Simulation summary

1. CuSe2Br (P21/c): HSE06+D3(BJ) calculated widest gap near the Fermi level 1.939 eV, calculated gap between filled and empty levels 1.939 eV
2. stannite Cu2CdGeTe4: B1WC (remark: doubtful) calculated widest gap near the Fermi level 0.697 eV
3. alpha-BaCu2S2, neutral vacancy on the barium sublattice, 40 atoms per supercell: BEEF-vdW calculated widest gap near the Fermi level 1.294 eV, calculated gap between filled and empty levels 0.000 eV [experiment: undoped BaCu2S2 (α, Pnma): band gap = 2.3 eV]
4. GeSe2 (I-42d): HSE06 calculated widest gap near the Fermi level 2.598 eV, calculated gap between filled and empty levels 2.598 eV [experiment: GeSe2 (amorphous): optical gap = 2.25 eV]
5. MgTiTa2O8 (C2), neutral vacancy on the tantalum sublattice (6-fold site), 24 atoms per supercell: DD-r²SCANH calculated widest gap near the Fermi level 2.002 eV, calculated gap between filled and empty levels 0.608 eV, net spin moment of the cell 5 μB, largest spin moment on one atom 1.117 μB
6. TiI2O7 (Cmc21), N substituting for O (site 1 of 4), 1 in 28: r²SCAN calculated widest gap near the Fermi level 1.273 eV, calculated gap between filled and empty levels 0.794 eV
7. Ca3N2 (R-3c), calcium-site zinc, 1/18 substitution: HSE06 calculated widest gap near the Fermi level 1.757 eV, calculated gap between filled and empty levels 1.757 eV [experiment: undoped Ca3N2 (α, anti-bixbyite, Ia-3): band gap = 1.55 eV]
8. ordered ZnS0.125Se0.875 (Cm), neutral sulfur on the selenium site (site 5 of 5), 32 atoms per supercell: r²SCAN+SOC calculated widest gap near the Fermi level 1.894 eV, calculated gap between filled and empty levels 1.894 eV
9. ScGa3Al2N6 (P-4m2), gallium-site germanium (site 1 of 2), 1/12 substitution: HSE06 calculated widest gap near the Fermi level 3.298 eV, calculated gap between filled and empty levels 0.000 eV
10. Ba2ZnAs2 (C2/c), Au substituting for Zn, 1 in 6: HSE06 (remark: doubtful: the k-mesh, or the interpolation on it, may be too coarse) calculated widest gap near the Fermi level 1.069 eV
11. BaB6 (Pm-3m): HSE06 calculated widest gap near the Fermi level 0.277 eV, calculated gap between filled and empty levels 0.277 eV
12. As2Se3 (C2/m), arsenic-site tellurium (3-fold site), Te doping level: 8.33%: HSE06 calculated widest gap near the Fermi level 0.675 eV, calculated gap between filled and empty levels 0.000 eV [experiment: undoped As2Se3 (amorphous): optical gap = 1.73 eV (300 K, bulk glass)]
13. TlGaO2 (Ima2): HSE06 calculated widest gap near the Fermi level 3.343 eV, calculated gap between filled and empty levels 3.343 eV
14. B2 RbH: HSE06 calculated widest gap near the Fermi level 3.269 eV, calculated gap between filled and empty levels 3.269 eV [experiment: RbH (Fm-3m): band gap = 4.91 eV (powder, optical transmission)]
15. ilmenite CdSnO3 (R-3), Nb substituting for Sn, 1 in 8: r²SCAN calculated widest gap near the Fermi level 1.938 eV, calculated gap between filled and empty levels 0.000 eV [experiment: undoped CdSnO3 (ilmenite, R-3): band gap = 3.07 eV]
16. dreyerite (BiVO4), vanadium-site rhenium, 1/6 substitution: DD-PBE0 calculated widest gap near the Fermi level 2.035 eV, calculated gap between filled and empty levels 1.468 eV, net spin moment of the cell 2 μB
17. BaZnP2O7 (P-1), Lu substituting for Ba, 1 in 4: HSE06 (remark: doubtful: the cell isn't fully relaxed) calculated widest gap near the Fermi level 3.623 eV, calculated gap between filled and empty levels 1.611 eV, net spin moment of the cell 1 μB, largest spin moment on one atom 0.106 μB
18. Mg3Cd3Zn2S8 (P-4): vdW-DF2 calculated widest gap near the Fermi level 1.867 eV, calculated gap between filled and empty levels 1.867 eV
19. NaAlF4 (P21/m), aluminum-site gallium, 1/4 substitution: SCAN0 calculated widest gap near the Fermi level 9.560 eV, calculated gap between filled and empty levels 9.560 eV
20. RbTe (P-62m), tellurium-site bismuth (site 2 of 2), 1/18 substitution: PBEsol calculated widest gap near the Fermi level 0.245 eV, calculated gap between filled and empty levels 0.245 eV
21. In2GaAlSb4 (P-4m2), gallium-site zinc, 1/4 substitution: HSE06 calculated widest gap near the Fermi level 0.549 eV, calculated gap between filled and empty levels 0.000 eV
22. ZrSn4S7Se3 (P3m1), As substituting for Se (site 1 of 3), 1 in 9: DD-r²SCANH (remark: doubtful: a missing or small moment may come from starting with too little spin, or none) calculated widest gap near the Fermi level 0.511 eV, net spin moment of the cell 0.000 μB, largest spin moment on one atom 0.000 μB
23. fluorite CaF2: rMS-RPBEl calculated widest gap near the Fermi level 7.771 eV, calculated gap between filled and empty levels 7.771 eV [experiment: band gap = 12.0 eV (298 K)]
24. ordered Sc0.5In0.5N (C2/c), neutral interstitial lithium atom, 32 atoms per supercell: r²SCAN-L calculated widest gap near the Fermi level 1.956 eV, calculated gap between filled and empty levels 0.000 eV